Task: estimate the GGA-PBE result for Sr2ZrPbO6 (space group P4/mmm).
Answer: calculated band gap 2.20 eV

Q: What does MACE-MPA-0 (machine-learned potential) give for a free-standing 2D crystal of Ca1 H2 O2?
A: The lowest optical phonon frequency at Γ (imaginary shown as negative) is 250.5 cm-1.

Task: estimate the r²SCAN result for Al4HfTiO10 (space group Amm2).
Answer: formation energy -3.42 eV per atom

Task: estimate the GGA-PBE result for hexagonal cadmium telluride (space group No. 181) (+2% uniaxial strain parallel to [0001]).
Answer: elastic strain energy 1.558 meV per atom and uniaxial normal stress (compression negative) 0.802 GPa

Task: estimate the MACE-MPA-0 (machine-learned potential) result for orthorhombic Cd1 O4 Zn3 (space group No. 38).
Answer: K0 104 GPa

Task: estimate the GGA-PBEsol result for NaBiF2Br2 (space group P4mm) (remark: without LO-TO splitting).
Answer: highest Γ-point phonon frequency 290 cm-1

Task: estimate the GGA-PBEsol result for cubic Ag1 Mg2 Zn1 (space group No. 225) (under 8 GPa).
Answer: unit-cell parameter a 6.326 Å, ρ 5.821 g cm⁻³, average nearest-neighbor distance 2.739 Å and mean Zn-site bond distance (CN = 8) 2.739 Å

Q: What does GGA-PBEsol give for tetragonal zirconium silicon selenide (space group No. 129)?
A: The ρ is 6.094 g cm⁻³, the average nearest-neighbor distance is 2.673 Å, the unit-cell parameter a is 3.595 Å, the length of lattice vector c is 8.359 Å and the mean Se-site bond distance (CN = 5) is 2.802 Å.
In experiments on ZrSiSe (P4/nmm), the density is 5.98 g/cm³ (tetragonal, X-ray density) and a = 3.623 Å (tetragonal).

Task: estimate the PET-OMat-S (machine-learned potential) result for In4Ga3As7 (space group R3m).
Answer: lowest optical phonon frequency at Γ (imaginary shown as negative) 25.84 cm-1

Task: estimate the PET-OMat-S (machine-learned potential) result for rhombohedral Nb3 Ru2 V3 (space group No. 160).
Answer: elastic constant C44 92.14 GPa, ν (Hill average) 0.346, longitudinal sound speed in the polycrystalline material 5.960 km s⁻¹, vt (polycrystal) 2.893 km s⁻¹ and θD^el 389.9 K

Task: estimate the GGA-PBEsol result for cubic C6 Cs2 Ir1 Li1 N6 (space group No. 225).
Answer: unit-cell parameter a 10.68 Å, ρ 3.382 g cm⁻³, average nearest-neighbor distance 1.616 Å, shortest C–neighbor distance in the first coordination shell 1.173 Å and maximum first-shell C–neighbour separation r_max 1.173 Å
In experiments on it, a = 10.72 Å (diffraction).

Task: estimate the MS2 result for monoclinic Al1 Cs2 Ga1 S4 (space group No. 5) (-1.2% (001) biaxial strain).
Answer: volume 30.9 Å3/atom

Q: What does GGA-PBEsol give for tetragonal Cd2 S1 Se1 (space group No. 123)?
A: The formation energy is -0.50 eV per atom.

Task: estimate the PW91 result for trigonal C1 Hf1 N1 Nb1 (space group No. 156).
Answer: formation energy -1.21 eV per atom

Q: What does r²SCAN give for MgMn6Sn6 (space group P6/mmm)?
A: The average DOS within approximately ±0.4 eV of the Fermi level is 0.536 states/eV per atom, the spin polarization near the Fermi level is -14.45 % and the largest single-site spin moment (m_max) is 2.968 μB.
Experiment gives it an ordered moment of 2.32 μB (powder, for Mn, 2 K, neutron diffraction).

Task: estimate the PET-OMAD-S+D3(BJ) (machine-learned potential) result for CuAu-ordered InGaSb2 (space group No. 115) (-1% (001) biaxial strain).
Answer: volume 30.1 Å3/atom

Q: What does MACE-MPA-0 (machine-learned potential) give for antiperovskite Ca3PbO (space group Pm-3m)?
A: The G_Hill is 40.09 GPa, the aggregate Young's modulus Y (VRH) is 96.23 GPa, the elastic constant C11 is 94.76 GPa, the elastic constant C12 is 32.85 GPa and the elastic constant C44 is 47.67 GPa.

Q: What does GGA-PBE give for orthorhombic Ir1 O4 Sn1 (space group No. 65) (+1% (100) biaxial strain)?
A: The unit-cell parameter a is 6.615 Å, the b-axis length is 6.729 Å, the length of lattice vector c is 3.263 Å, the ρ is 8.572 g cm⁻³, the average nearest-neighbor distance is 2.031 Å and the shortest Ir–neighbor distance in the first coordination shell is 2.008 Å.

Q: What does GGA-PBE give for YScInN3 (space group P3m1)?
A: The ρ is 6.149 g cm⁻³, the average nearest-neighbor distance is 2.332 Å, the unit-cell parameter a is 3.357 Å, the length of lattice vector c is 8.045 Å and the mean In-site bond distance (CN = 6) is 2.371 Å.

Q: What does GGA-PBE give for cubic B6 Co21 W2 (space group No. 225)?
A: The net magnetization is 0.62 Bohr magnetons per atom.

Q: What does LDA give for rhombohedral Ag3 Cu3 Sn2 (space group No. 160)?
A: The formation energy is 0.12 eV per atom.

Q: What does rev-vdW-DF2 give for Sn2Ge2SeS2Te (space group Pm) (+1.6% uniaxial strain along [001])?
A: The unit-cell parameter a is 4.630 Å, the b-axis length is 3.986 Å, the length of lattice vector c is 11.34 Å, the ρ is 5.184 g cm⁻³, the average nearest-neighbor distance is 2.596 Å and the shortest Te–neighbor distance in the first coordination shell is 2.883 Å.

Q: What does GGA-PBEsol give for hexagonal Al1 In1 O6 Sc2 (space group No. 187) (constrained to the Sc2GaAlO6 lattice) (remark: doubtful)?
A: The directional harmonic mean hole mass ⟨1/mh*⟩⁻¹ is 1.349 m0.

Task: estimate the r²SCAN result for PbAl2HfO6 (space group P4/mmm).
Answer: volume 10.1 Å3/atom

Task: estimate the GGA-PBE result for tetragonal Al2 Ga1 P4 Sc1 (space group No. 123).
Answer: average DOS within approximately ±0.2 eV of the Fermi level 0.278 states/eV per atom

Task: estimate the MACE-MPA-0 (machine-learned potential) result for cubic S3 Se1 Sr4 (space group No. 221).
Answer: volume 28.7 Å3/atom

Q: What does GGA-PBE give for tetragonal Al2 Ga1 Ni9 (space group No. 123) (remark: doubtful)?
A: The average DOS within approximately ±0.4 eV of the Fermi level is 0.832 states/eV per atom and the spin polarization near the Fermi level is -31.13 %.

Task: estimate the WC result for RbAgI2 (space group P-3m1).
Answer: lowest optical phonon frequency at Γ (imaginary shown as negative) 56.73 cm-1

Q: What does PET-MAD-S 1.6 (machine-learned potential) give for rhombohedral Ca1 O6 Pb1 Ti2 (space group No. 160) (-3% equibiaxial strain in (0001), other strain components zero)?
A: The elastic strain energy is 27.40 meV per atom and the average in-plane stress (tensile positive) is -13.24 GPa.

Task: estimate the PBE+U result for triclinic Li3 Mn2 Ni2 O8 (space group No. 2).
Answer: unit-cell parameter a 5.739 Å, b-axis length 5.855 Å and length of lattice vector c 5.861 Å

Q: What does GGA-PBEsol give for monoclinic Mg1 O2 Zn1 (space group No. 6)?
A: The shortest Zn–neighbor distance in the first coordination shell is 1.968 Å and the maximum first-shell Zn–neighbour separation r_max is 2.002 Å.

Task: estimate the GFN1-xTB (tight binding) result for SnSi4C5 (space group R3m) (at 6 GPa) (remark: without LO-TO splitting).
Answer: highest Γ-point phonon frequency 913 cm-1